HSE06 gives a sheet of SnSiSSe3 (-1.2% biaxial strain in its plane) a calculated VBM–CBM gap of 0.62 eV.
PBEsol predicts that PtRhCu2 in R3m has a calculated VBM–CBM gap of 0.00 eV.
PBEsol gives CrTaSe2Te2 in P-6m2 (remark: not the ground state) a calculated VBM–CBM gap of 0.00 eV.
PBE gives GaAl2P3 in I-4m2 a calculated VBM–CBM gap of 1.67 eV.
PBE gives FeSb2 (iron diantimonide) in Pnnm a calculated VBM–CBM gap of 0.00 eV. Experiment gives it a band gap of 0.03 eV (single crystal, thermally activated resistivity).
PBE gives NbW3 in R-3m a calculated VBM–CBM gap of 0.00 eV.
PBEsol predicts that GeSi2O6 in C2 (-1% uniaxial strain along [001]) has a calculated VBM–CBM gap of 4.70 eV.
LDA predicts that GeSi3C3Sn in P3m1 (at a pressure of 12 GPa) has a calculated VBM–CBM gap of 0.00 eV.